DFT results

1. BiAu2AgBa4 (R3m, rhombohedral), R3m chemical order, 75% hetero-pairs: PET-OMat-S (machine-learned potential) incompressibility 24 GPa
2. PtLa4Se3 (Cmmm, orthorhombic): PET-OMAD-S (machine-learned potential) incompressibility 70 GPa
3. MoNbN2 (P-6m2, hexagonal): PBEsol incompressibility 356 GPa
4. MnFe14Al (Cmmm): MACE-MPA-0 (machine-learned potential) incompressibility 171 GPa
5. Sr2CuPAs (Cmc21): PBEsol incompressibility 45 GPa
6. Ta2MgS4 (Imm2, orthorhombic), under 4 GPa pressure: SG4 incompressibility 117 GPa
7. cubic NbC: LDA incompressibility 333 GPa [experiment: bulk modulus 281 GPa (powder, synchrotron X-ray diffraction in a diamond anvil cell to 38 GPa)]
8. NiIr3Si2 (Fmmm, orthorhombic): MACE-MPA-0 (machine-learned potential) incompressibility 207 GPa
9. Al3MnSr (Pm-3m, cubic): r²SCAN incompressibility 75 GPa
10. Ru5Nb2 (R-3m, rhombohedral): PET-OMAD-S (machine-learned potential) incompressibility 260 GPa
11. SrAu2Zn2 (P4/nmm): r²SCAN incompressibility 75 GPa
12. Al2Ga3ScN6 (C222, orthorhombic): PET-OMAD-S (machine-learned potential) incompressibility 177 GPa
13. Cu2Ni4Co (C2/m, monoclinic): EAM (force field) incompressibility 163 GPa
14. CoVGe2 (P4/nmm, tetragonal): r²SCAN incompressibility 156 GPa
15. CoCN2 (P6_3/mmc, hexagonal): PBEsol incompressibility 190 GPa
16. Ni2Co3 (R-3m, rhombohedral): MACE-MPA-0 (machine-learned potential) incompressibility 205 GPa